Calculations on Ga5PAs3Sb (space group Imm2) with GFN1-xTB (tight binding) yield an incompressibility of 59 GPa.

Calculations on Ga2BeTe3Se (space group P1) with PET-OMAD-S (machine-learned potential) yield an incompressibility of 38 GPa.

Calculations on GaAl3Sb3As (space group Pmm2) with GGA-PBEsol yield an incompressibility of 57 GPa.

Calculations on RhRuCaAs2 (space group I-4m2) with optB88-vdW yield an incompressibility of 76 GPa.

Calculations on SnMo6Ge (space group Pm-3) with r2SCAN meta-GGA yield an incompressibility of 239 GPa.

With GGA-PBEsol, we obtain for ScLaC (space group Pmmn) an incompressibility of 44 GPa.

With Stillinger-Weber (force field), we obtain for Zn3STeSe (space group Cc) an incompressibility of 81 GPa.

Calculations on CdPb3SSe3 (space group Cm) with PET-MAD-S 1.6 (machine-learned potential) yield an incompressibility of 52 GPa.

Calculations on GdHBr2 (space group P63/mmc) with rVV10 yield an incompressibility of 31 GPa.

With r2SCAN meta-GGA, we obtain for rock-salt LaSe (space group Fm-3m) an incompressibility of 73 GPa. When it is measured, the bulk modulus is 74 GPa (powder, synchrotron X-ray diffraction in a diamond anvil cell).

Calculations on InZnAgPd (space group F-43m) with HSE12 yield an incompressibility of 113 GPa.

Calculations on TaRh2Al3 (space group P4mm) with MACE-MPA-0 (machine-learned potential) yield an incompressibility of 178 GPa.

With r2SCAN meta-GGA, we obtain for Zn2Ca2Sr (space group Cmmm) an incompressibility of 25 GPa.

Calculations on Pb2BaI6 (space group R-3m) with rVV10 yield an incompressibility of 16 GPa.

Calculations on AgRh2Y3 (space group P4/mmm) with MACE-MPA-0 (machine-learned potential) yield an incompressibility of 81 GPa.

With HSE06 hybrid DFT, we obtain for Al3MgSr (space group I-4m2) an incompressibility of 51 GPa.

With PET-OMat-S (machine-learned potential), we obtain for Pt2Nb2Ca (space group I4/mmm) an incompressibility of 100 GPa.

With PET-OMat-S (machine-learned potential), we obtain for AuK3C4N4 (space group R3c) an incompressibility of 19 GPa.

With HSE06 hybrid DFT, we obtain for SnMg3S4 (space group P4/mmm) an incompressibility of 69 GPa.

With PET-OMat-S (machine-learned potential), we obtain for SnCu3Sr2 (space group R-3m) an incompressibility of 51 GPa.

With r2SCAN meta-GGA, we obtain for In3PTe2 (space group I4/mmm) (remark: doubtful: it relaxed to a cell whose proportions differ from the given one's by over 8%) an incompressibility of 38 GPa.

Calculations on SrIr3Ga2 (space group P6/mmm) with PET-OMAD-S (machine-learned potential) yield an incompressibility of 164 GPa.

Calculations on MoTiSi2C4 (space group P3m1) with vdW-DF2 yield an incompressibility of 170 GPa.

With HISS+SOC, we obtain for ZnAg2Cl4 (space group I-42m) an incompressibility of 14 GPa.

Calculations on Hf2CuPd (space group Fm-3m) with r2SCAN meta-GGA yield an incompressibility of 150 GPa.

With GGA-PBEsol, we obtain for Ge2SnN4 (space group R3m) an incompressibility of 205 GPa.

With GGA-PBEsol, we obtain for In5GaS8 (space group I-4) an incompressibility of 39 GPa.

Calculations on In2AgSc3 (space group P4/mmm) with PET-OMat-S (machine-learned potential) yield an incompressibility of 69 GPa.

Calculations on GaAl2NiSr2 (space group P-6m2) with GGA-PBEsol yield an incompressibility of 44 GPa.

With HISS, we obtain for NiIrCoAl (space group Pmmm) (remark: doubtful: it relaxed to a cell whose proportions differ from the given one's by over 8%) an incompressibility of 178 GPa.

Calculations on Al3CuPt2 (space group P-3m1) with GGA-PBEsol yield an incompressibility of 174 GPa.

Calculations on SnNiCuSc (space group F-43m) with HSE06 hybrid DFT yield an incompressibility of 122 GPa.